First-principles data

formula, space group, case, theory, remark, calculated band gap E_g [eV], observed
rhombohedral ScHf2Zr4, "R-3m, #166", -, BEEF-vdW, -, 0.00, -
AgZnInSe3, Cm, "(010) surface, 8.3 Å film", r²SCAN+D3(BJ)-ATM, -, 1.60, -
rhombohedral Ti(11-20) slab, "R-3m, #166", 7.2 Å slab, HSE12s, -, 0.00, "bulk Ti (hexagonal): band gap = 0 eV (a metal, no gap)"
orthorhombic Pd3Au3Cu2(100) slab, "Immm, #71", 9.8 Å slab, GGA-PBEsol, -, 0.00, -
monoclinic Ti8AlSb2(100) slab, "C2/m, #12", 13.3 Å slab, HISS, -, 0.00, -
ordered Mg2Si0.25Sn0.75, -, "slab cut parallel to the (111) plane, thickness ~12 Å, Hg replacing the outermost Mg atoms", HISS+SOC, doubtful: so small a gap may close between the k-points, 0.07, -
tetragonal SrZn2Ge2, "P4/nmm, #129", -, HSE06, -, 0.00, "SrZn2Ge2 (I4/mmm): band gap = 0 eV (metallic, no gap)"
La3Ag2Al4, -, "slab cut parallel to the (001) plane, thickness ≈ 8 Å, indices referred to the ordered cell, Zn substituted for the outermost Al", LDA, -, 0.00, -